Computed values

Li2CaMgBr6 (R3), using the Li2CaMgCl6 cell parameters; SevenNet-l3i5 (machine-learned potential); elastic constant C44: 19.67 GPa; Poisson's ratio (Hill average): 0.361; longitudinal speed of sound in a polycrystal: 4.319 km/s; transverse speed of sound in a polycrystal: 2.015 km/s; elastic Debye temperature: 240.6 K
F (C2/m); r2SCAN+D3(BJ) (remark: doubtful); theoretical smallest direct gap: 3.540 eV
BaCuZn2 (Cmcm), +1% biaxial strain in the (100) plane; DFT-r2SCAN; longest distance from Ba to its first shell of neighbours: 3.193 Å; strain normal to the (100) plane: -0.677 %
CaMg5Se6 (C2/m), -0.8% equibiaxial strain in (100); r2SCAN-L; hole mass (harmonic mean over directions): 0.448 m_e; energy relative to the unstrained cell: 1.213 meV/atom; mean in-plane stress, positive in tension: -1.089 GPa
MnSnCl6 (P312); DFT-r2SCAN (remark: not the ground state); energy of formation: -1.26 eV/atom
Fe6InSb (P4/mmm); DFT-HSE06; net moment: 2.15 μB/atom
Y2O2Te (I4/mmm), +2% biaxial strain in the (110) plane; DFT-r2SCAN; strain normal to the (110) plane: -0.992 %
ordered HgAs0.75P1.25 (P1); optB88-vdW (remark: doubtful: it includes the strain energy of another functional's geometry); energy of formation: 0.14 eV/atom
YFeB (P4/nmm); vdW-DF-cx; density of states within about 0.2 eV of the Fermi level: 1.024 states/eV per atom; spin polarisation near the Fermi level: -17.46 %; largest spin moment on one atom: 0.720 μB
C5H6N2O5 (P-1); HSE06+D3; longest distance from C to its first shell of neighbours: 1.499 Å
C3H5N9 (P-1), at 1.5 GPa; DFT (LDA) (remark: doubtful); hole mass (harmonic mean over directions): 4.828 m_e
InBi2Se4 (Pbam); OFR2; density of states within about 0.4 eV of the Fermi level: 0.308 states/eV per atom
Co4PtNi (P-6m2); DFT-PBEsol; energy of formation: 0.04 eV/atom
Pt2Pd3Si4 (P3m1), external pressure of 5 GPa; DFT (LDA); theoretical band gap: 0.00 eV
ZrV2Te4 (Cm); DFT-PBEsol; largest spin moment on one atom: 2.010 μB
C6H7NS3 (P2_1/m); HISS; theoretical band gap: 2.90 eV
YTaO4 (Cmc2_1); DFT-PBEsol (remark: doubtful); hole mass (harmonic mean over directions): 2.098 m_e
rock-salt InP, -1.5% equibiaxial strain in (001); DFT-HSE06; volume: 20.2 Å³/atom; vs experimental value: unstrained InP (F-43m): volume = 25.27 Å³/atom (diffraction)
GaAl4NAs4 (Imm2); GFN1-xTB (tight binding); volume: 19.7 Å³/atom
Mo3Rh2Ni (P-6m2); DFT-r2SCAN; energy of formation: 0.02 eV/atom
CaCdZnSe3 (Imm2); PET-OMAD-S (machine-learned potential); volume: 27.9 Å³/atom
Ti5Ag3 (P4/mmm); DFT-r2SCAN; net moment: 0.14 μB/atom
Ga4Al2N3AsP2 (R3), +0.8% equibiaxial strain in (0001); MACE-MPA-0 (machine-learned potential); volume: 16.0 Å³/atom
YLuSb (P4/nmm), using the YScSb cell parameters; DFT-PBEsol; bulk modulus: 89 GPa
PbTiH4 (R-3m); DFT-HSE06; volume: 11.0 Å³/atom
Li2LaRuO6 (Fm-3m); DFT-r2SCAN; theoretical band gap: 0.00 eV
CdI2-type SiS2, external pressure of 4 GPa; HSE06+D3; theoretical band gap: 2.12 eV
CrPt7 (I4/mmm); WC; density of states within about 0.2 eV of the Fermi level: 1.420 states/eV per atom; spin polarisation near the Fermi level: 36.29 %; largest spin moment on one atom: 2.614 μB
Mg6PbO8 (Fm-3m); vdW-DF-cx; lowest optical phonon at the zone centre (negative if imaginary): 147.4 cm⁻¹
MgCdS2 (P4/mmm); DFT-HSE06; theoretical band gap: 1.23 eV
Ti3PtS8 (R-3m), +4.5% biaxial strain in the (0001) plane; evGW@r2SCAN; theoretical band gap: 1.52 eV
ZrNbNi12Sb2 (I4/mmm); PET-OMat-S (machine-learned potential); bulk modulus: 163 GPa